Computed values

In5PAs4 (space group I-4m2) / GGA-PBEsol / heat of formation: -0.19 eV per atom
HfSn2S4Se2 (space group P3m1), neutral vacant Se site (next to 3 Hf), supercell of 36 atoms / PBE+D3(BJ) (remark: doubtful: the moment doesn't fit the electron count, so bands are partly filled on this k-mesh) / total spin magnetic moment of the cell: 0.668 μ_B / largest local magnetic moment (spin contribution): 0.047 μ_B
ScNbInC (space group P63mc), (10-10) facet, 5.6-Å-thick slab / GGA-PBEsol / workfunction: 3.73 eV
Al5InSb6 (space group P31m), (10-10) surface, 19.6 Å film / HSE / IP: 5.16 eV
TiNiGe (space group Pnma), (100) facet, 12.2-Å-thick slab / GGA-PBE / workfunction: 2.84 eV
MoSTe (space group P-3m1), sheet, 3 layers / optB88-vdW (remark: doubtful) / electron affinity (EA): 3.66 eV
PtNiSi2 (space group Pmn21), (100) facet, 3.5-Å-thick slab / GGA-PBEsol / density of states within about 0.2 eV of the Fermi energy: 0.716 states/eV per atom
CdMnS2 (space group Pmn21) / GGA-PBE / electron effective mass: 0.10 m0
Cs3RbCl4 (space group Cmmm), neutral Cl interstitial, 32-atom cell, from the pure elements / MACE-MPA-0 (machine-learned potential) / E_form: 0.52 eV
Ga3Al2Sb5 (space group R3m) / PET-MAD-S 1.6 (machine-learned potential) / average volume per atom: 29.2 A^3/atom
GeSi2O6 (space group C2), N substituting for O (site 2 of 3), 16.7% N / mBJ / total spin magnetic moment of the cell: 1 μ_B / largest local magnetic moment (spin contribution): 0.609 μ_B
TaSi4C5 (space group P3m1), Sb on the Si site (site 1 of 4), site fraction 1/16 / r²SCAN (remark: doubtful: the average over energy may be far from the value at the Fermi level itself, and can even change the other way) / density of states within about 0.4 eV of the Fermi energy: 0.177 states/eV per atom
Na2CeYSe4 (space group C2/m) / GGA-PBEsol / average volume per atom: 25.8 A^3/atom
MgZnO2 (space group P3m1), (11-20) facet, 8.2-Å-thick slab / GGA-PBE / calculated lowest direct bandgap: 2.159 eV [measured: MgZnO2 (alloy, P63mc): band gap 4.5 eV (film)]
Ga3Al3As2PSb3 (space group P31m), (10-10) facet, 18.8-Å-thick slab / GGA-PBE / average nearest-neighbor distance: 2.496 Å / separation of the film's two opposite outermost atomic planes: 17.66 Å / shortest interatomic contact: 2.402 Å
Ga2AlP3 (space group I-4m2) / GGA-PBEsol / lattice parameter a: 3.854 Å / c: 16.33 Å / ρ: 3.550 g/cm^3 / average nearest-neighbor distance: 2.358 Å / shortest interatomic contact: 2.356 Å
GeSiCSn (space group R3m), (11-20) facet, 5.6-Å-thick slab / optB86b-vdW (remark: doubtful: it includes the strain energy of another functional's geometry) / surface energy per unit area: 1.29 J/m^2
GeSi5N8 (space group I-4), neutral Si vacancy (site 2 of 2), 28-atom cell / AM05 / total spin magnetic moment of the cell: 4 μ_B / largest local magnetic moment (spin contribution): 0.624 μ_B
CeNi2Ge2 (space group I4/mmm), (100) facet, 6.1-Å-thick slab / GGA-PBEsol / workfunction: 3.87 eV
BiSbSe3 (space group R3m), sheet, layer count 3 / HSE (remark: doubtful) / IP: 5.64 eV
rock-salt ZrC (space group Fm-3m), (001) surface, 11.8 Å film / LDA / density of states within about 0.2 eV of the Fermi energy: 0.173 states/eV per atom
TaRu2Al (space group P4/mmm), (110) facet, 8.8-Å-thick slab / r²SCAN / calculated energy band gap: 0.00 eV
1T-SnSe2, sheet, layer count 2 / LDA / electron affinity (EA): 5.53 eV [measured: SnSe2 (P-3m1): electron affinity 5.18 eV (n-type)]
CdHgS2 (space group P3m1), (11-20) facet, 4.2-Å-thick slab / RPBE / electron affinity (EA): 3.95 eV